monoclinic Ag₄AuSn in #5 / WC / calculated electronic band gap 0.00 eV
Mg2TiNbO6 in R3 / HISS (remark: doubtful) / calculated electronic band gap 3.12 eV
rhombohedral CS₁₄ in #166, pressurized to 4.5 GPa / rVV10 / calculated electronic band gap 2.02 eV
cubic CsK₃AuCl₃ in #221 / HISS+SOC / calculated electronic band gap 4.36 eV
monoclinic Mg₂PbHg₃Se₃Te₃ in #8 / TASK / calculated electronic band gap 1.27 eV
MgCa3O4 in P-43m / HISS / calculated electronic band gap 5.24 eV
Lu2Ni2Al in Immm / HISS / calculated electronic band gap 0.00 eV
Hf3SiO8 in P-43m / PBEsol / calculated electronic band gap 4.28 eV
trigonal MgCd₂Sb₂ in #164, using the MgCd₂As₂ cell parameters / HSE06 / calculated electronic band gap 0.00 eV
trigonal MgBeZnSe₃ in #156, shear strain of +1.2% between the [1-100] and [0001] directions / N12 / calculated electronic band gap 2.16 eV
cubic Ca₇MgSi₄ in #215 / r2SCANh / calculated electronic band gap 1.23 eV
orthorhombic Si₇C in #38, shear strain of +1.12% between the [100] and [001] directions / LAK / calculated electronic band gap 0.00 eV
NiWO4 in P2/c / HSEsol (remark: not the ground state) / calculated electronic band gap 3.35 eV [experiment: band gap = 3.0 eV (monoclinic wolframite, powder, 300 K, optical absorption)]
orthorhombic TaMoGe₂Si₂ in #38 / TM / calculated electronic band gap 0.00 eV
tetragonal CuAgHgSnSe₄ in #82 / LDA+U / calculated electronic band gap 0.00 eV
monoclinic In₃GaAsPSb₂ in #8, biaxially strained by -1.5% in the (001) plane, cell otherwise fixed / mBJ / calculated electronic band gap 0.26 eV
CdIn2SiP4 in I-42m / HSE06 / calculated electronic band gap 2.07 eV
Ag2SeO4 in Fddd / evGW@r2SCAN / calculated electronic band gap 2.85 eV
beta-nickel monoaluminide, shear strain of +4.5% between the [001] and [110] directions / HSE06 / calculated electronic band gap 0.00 eV [experiment: unstrained NiAl (CsCl structure, Pm-3m): band gap = 0 eV (metallic, no gap)]
orthorhombic TaMo in #67 / AM05 / calculated electronic band gap 0.00 eV
trigonal CaMgRh₂Ge₂ in #164 / r2SCAN+SOC / calculated electronic band gap 0.00 eV
tetragonal Li₂TlPO₄ in #121, uniaxial strain ε = -0.5% along [100] / DSH / calculated electronic band gap 5.74 eV
monoclinic MgNbVO₂F₈ in #8, uniaxial strain ε = +1.2% along [100] / HSE06+D3(BJ) / calculated electronic band gap 4.79 eV
Ba3Mg2Zn in P4/mmm / LDA / calculated electronic band gap 0.00 eV
rhombohedral CoPt₃Al₄ in #146, pressurized to 4.5 GPa / HSE06 / calculated electronic band gap 0.00 eV
monoclinic Sc₂GaN₃ in #11 / HSE06 / calculated electronic band gap 1.93 eV
trigonal Sn₄Ge₇Si in #156, ε_biax = -3% in the (0001) plane / BLYP / calculated electronic band gap 0.00 eV
hcp lead in #194 / N12 / calculated electronic band gap 0.00 eV [experiment: Pb (phase not stated): band gap = 0 eV (a metal, no gap)]
trigonal ZrHf₂SSe₅ in #156 / HSE06 / calculated electronic band gap 1.13 eV
Sc6AlGaN2 in Fm-3m / PBEsol / calculated electronic band gap 0.00 eV
orthorhombic Ti₂Ta₂Mn in #69 / HSE12s / calculated electronic band gap 0.00 eV
monoclinic Pb₂SeTe in #12 / LDA / calculated electronic band gap 0.28 eV [experiment: PbSe0.5Te0.5 (alloy, Fm-3m): band gap = 0.3 eV (300 K, optical gap)]